First-principles data

| formula | space group | system | functional | average volume per atom [Å³ per atom] | expt. |
|---|---|---|---|---|---|
| InGeTe3 | R-3 | - | r2SCAN+rVV10 | 31.8 | - |
| CsPt2P2 | C2/m | - | DFT-r2SCAN | 24.7 | - |
| MnInBr3 | Pnma | - | r2SCAN+U+rVV10 | 28.3 | - |
| Zr2B | R-3m | - | DFT-r2SCAN | 17.0 | - |
| hexagonal magnesium diboride | - | - | DFT-r2SCAN | 9.5 | volume = 9.68 Å³/atom (diffraction) |
| Pr3Cu4Sn4 | Immm | - | DFT-r2SCAN | 22.2 | - |
| garnet-type Sr3Tm2Ge3O12 | - | - | DFT-r2SCAN | 13.8 | - |
| SrMgCr(PO4)2 | P-1 | - | DFT-r2SCAN | 11.8 | - |
| MgRu4Si3 | P4/mmm | - | DFT-r2SCAN | 12.7 | - |
| Ba3Fe2O6 | I4/mmm | - | DFT-r2SCAN | 15.5 | - |
| ZnIrF6 | R-3 | - | DFT-r2SCAN | 12.4 | - |
| RbHfSe2 | R-3m | spin-paired calculation | r2SCAN+rVV10 | 25.8 | - |
| Bi3GaTe6 | R3m | - | HSE06+D3 | 30.5 | - |
| Cr2Mn3Ga | P-3m1 | - | DFT-r2SCAN | 14.3 | - |
| PrRh2P | Cmcm | - | DFT-r2SCAN | 18.0 | - |
| Ba3ZnO4 | R-3c | - | DFT-HSE06 | 18.6 | - |